{"compound": "RuCo2CuRh2Al6", "space_group": "Pmm2, orthorhombic", "method": "DFT (r2SCAN)", "ρ_calc [g cm⁻³]": 7.158, "mean nearest-neighbour distance [Å]": 2.503, "unit-cell edge length a [Å]": 2.968, "b-axis length [Å]": 5.862, "length of lattice vector c [Å]": 8.668, "⟨d⟩ from the Cu site to its 14 NNs [Å]": 2.738}
{"compound": "HfTiSnS6", "space_group": "R-3, rhombohedral", "system": "uniaxially strained by +2.25% along [11-20]", "method": "MS1", "calculated Eg^dir [eV]": 1.059}
{"compound": "MgZrPt4Ga2", "space_group": "Amm2", "system": "+2% biaxial strain in the (001) plane", "method": "DFT (r2SCAN)", "unit-cell edge length a [Å]": 7.331, "b-axis length [Å]": 3.480, "length of lattice vector c [Å]": 10.48, "ρ_calc [g cm⁻³]": 12.86, "mean nearest-neighbour distance [Å]": 2.634, "minimum first-shell coordination distance d_min of Zr [Å]": 2.888}
{"compound": "Sc3S", "space_group": "R-3c, rhombohedral", "method": "DFT (r2SCAN)", "remark": "doubtful: the average over energy may be far from the value at the Fermi level itself, and can even change the other way", "electronic density of states near the Fermi level (within about 0.2 eV) [states/eV per atom]": 1.125}
{"compound": "ε-Pu", "method": "PBEsol+SOC", "remark": "not the ground state", "electronic density of states near the Fermi level (within about 0.2 eV) [states/eV per atom]": 5.166, "largest single-site spin moment (m_max) [μB]": 4.844, "largest orbital moment magnitude on any atom [μB]": 1.988, "E − E(P21/m) [meV atom⁻¹]": 959.6}
{"compound": "beta-Fe2O3", "method": "LAK", "largest single-site spin moment (m_max) [μB]": 4.213, "lab value": "ordered moment = 3.65 μB (for Fe, 10 K, neutron powder diffraction)"}
{"compound": "CaCrRh2", "space_group": "P4/mmm, tetragonal", "system": "at 6 gigapascals", "method": "PBEsol+DMFT", "maximum long-time d-shell magnetic moment in the paramagnetic phase [μB]": 2.218, "maximum instantaneous local moment of a d shell [μB]": 2.854}
{"compound": "Co3AuSn2", "space_group": "P-3m1, trigonal", "system": "FM ordering", "method": "DFT (r2SCAN)", "net magnetic moment μ [μB/atom]": 0.49}
{"compound": "AgCu2AlTe4", "space_group": "I-42m", "method": "DFT (PBEsol)", "lowest zone-center optical phonon frequency (negative if imaginary) [cm^-1]": 45.78}
{"compound": "BaSrCa2P2O", "space_group": "I4mm, tetragonal", "method": "MACE-MPA-0+D3(BJ) (machine-learned potential)", "Voigt–Reuss–Hill shear modulus [GPa]": 36.57, "VRH Young's modulus [GPa]": 91.27, "elastic stiffness constant C11 [GPa]": 114.3, "elastic stiffness constant C12 [GPa]": 36.37, "elastic stiffness constant C13 [GPa]": 29.81, "elastic stiffness constant C33 [GPa]": 122.5}
{"compound": "GeBr3", "space_group": "R-3", "method": "r2SCANh", "calculated bandgap energy [eV]": 3.81}
{"compound": "Ta2Ti2S6TeSe", "space_group": "Cm", "method": "hybrid DFT (HSE06)", "formation energy per atom [eV/atom]": -1.19}
{"compound": "Nd2CuO4", "space_group": "I4/mmm, tetragonal", "system": "at 3 gigapascals", "method": "PET-OMat-S (machine-learned potential)", "average volume per atom [Å^3/atom]": 13.6, "lab value": "Nd2CuO4 (I4/mmm) at ambient pressure: volume = 13.53 Å³/atom (diffraction)"}
{"compound": "Cu3MnSe2S2", "space_group": "Cmm2", "method": "DFT (PBEsol)", "average volume per atom [Å^3/atom]": 19.8}
{"compound": "In2Te3", "space_group": "Imm2", "method": "r2SCAN+D3(BJ)", "average volume per atom [Å^3/atom]": 36.2, "lab value": "In2Te3 (F-43m): volume = 35.18 Å³/atom (diffraction)"}
{"compound": "Rb4KNaAs2", "space_group": "P-6m2", "method": "PET-OMAD-S (machine-learned potential)", "elastic stiffness constant C44 [GPa]": 7.06, "Poisson's ratio (Voigt–Reuss–Hill average)": 0.281, "polycrystalline longitudinal sound velocity [km s⁻¹]": 2.756, "transverse acoustic velocity vT in polycrystalline form [km s⁻¹]": 1.521, "θD^el [K]": 151.0}
{"compound": "o-MAX TiMo2AlC2", "method": "hybrid DFT (HSE06)", "formation energy per atom [eV/atom]": -0.55}
{"compound": "CdAs2", "space_group": "Pna21, orthorhombic", "method": "LAK", "remark": "doubtful", "reciprocal of the direction-averaged inverse hole effective mass [m_e]": 0.632, "lab value": "CdAs2 (I4122): hole mass = 0.346 m_e (in the basal plane, cyclotron resonance)"}
{"compound": "In2Al5Sb6As", "space_group": "R3m, rhombohedral", "method": "TASK", "reciprocal of the direction-averaged inverse hole effective mass [m_e]": 0.210, "median photon energy of the optical transitions [eV]": 4.638}
{"compound": "AgZnGaS3", "space_group": "Cm", "system": "-2% biaxial strain in the (001) plane", "method": "hybrid DFT (HSE06)", "CBM effective mass [m_e]": 0.20}
{"compound": "Zr5CrN6", "space_group": "C2/m, monoclinic", "method": "DFT (PBEsol)", "remark": "not the ground state", "bulk elastic modulus [GPa]": 263}
{"compound": "Sn3CdS4", "space_group": "Pm-3m, cubic", "system": "(001) biaxial strain, ε∥ = -2.4%, ε⊥ = 0", "method": "DFT (r2SCAN)", "calculated bandgap energy [eV]": 0.00}
{"compound": "VPd5Te", "space_group": "P4/mmm", "method": "DFT (PBEsol)", "average volume per atom [Å^3/atom]": 16.4}
{"compound": "Fe8Pd3Pt2Ni3", "space_group": "Amm2", "method": "DFT (r2SCAN)", "electronic density of states near the Fermi level (within about 0.4 eV) [states/eV per atom]": 0.586, "degree of spin polarisation around EF [%]": -54.15, "largest single-site spin moment (m_max) [μB]": 3.069}
{"compound": "Tl2NiCl5", "space_group": "I4mm, tetragonal", "method": "DFT (LDA)", "CBM effective mass [m_e]": 1.40}
{"compound": "C6H6O7", "space_group": "P212121, orthorhombic", "system": "at 2 gigapascals", "method": "r2SCAN+rVV10", "reciprocal of the direction-averaged inverse hole effective mass [m_e]": 7.832}
{"compound": "C14H12N2O4", "space_group": "P-1, triclinic", "system": "-0.8% equibiaxial strain in (001)", "method": "r2SCAN+D3(BJ)", "average volume per atom [Å^3/atom]": 9.1, "lab value": "unstrained C14H12N2O4 (P-1): volume = 9.71 Å³/atom (173 K, diffraction)"}
{"compound": "KNaZnCdSbP", "space_group": "P3m1, trigonal", "method": "evGW@r2SCAN", "onset of the high-absorption region (α ≥ 10/μm) [eV]": 2.094, "reflectance at 589 nm [%]": 30.46, "n at 589 nm": 3.390, "imaginary part of the refractive index at 589 nm": 0.478, "n at 193 nm": 1.168, "imaginary part of the refractive index at 193 nm": 1.559}
{"compound": "Zr3CrAl2C2", "space_group": "P3m1", "system": "on the lattice of Ta3CrAl2C2", "method": "HSEsol", "electronic density of states near the Fermi level (within about 0.2 eV) [states/eV per atom]": 0.304}
{"compound": "Sn2Ge3Te5", "space_group": "Immm, orthorhombic", "method": "DFT (PBEsol)", "formation energy per atom [eV/atom]": -0.15}
{"compound": "Co2AlSi2", "space_group": "P-3m1, trigonal", "system": "-3% equibiaxial strain in (0001)", "method": "DFT (r2SCAN)", "electronic density of states near the Fermi level (within about 0.2 eV) [states/eV per atom]": 0.251, "energy relative to the unstrained structure [meV atom⁻¹]": 28.22, "average in-plane normal stress (+ tensile, − compressive) [GPa]": -12.90}
{"compound": "C20F14N4", "space_group": "P-1, triclinic", "system": "at 3 gigapascals", "method": "WC", "remark": "doubtful", "reciprocal of the direction-averaged inverse hole effective mass [m_e]": 5.990}